formula, space group, system, measured, functional, result
Zn3Sb2S2Cl8, C2/m, -, -, PBE+D3(BJ), calculated band gap 2.57 eV
lime (CaO), -, -, band gap 7.0 eV, GGA-PBE, calculated band gap 3.63 eV
α-gallium(III) nitride, -, at 9 GPa, GaN (P63mc) at ambient pressure: volume 11.52 Å³/atom (diffraction), GGA-PBE, volume 11.2 Å³ per atom
ScInO3, P63/mmc, -, -, B3LYP, calculated smallest direct gap 4.058 eV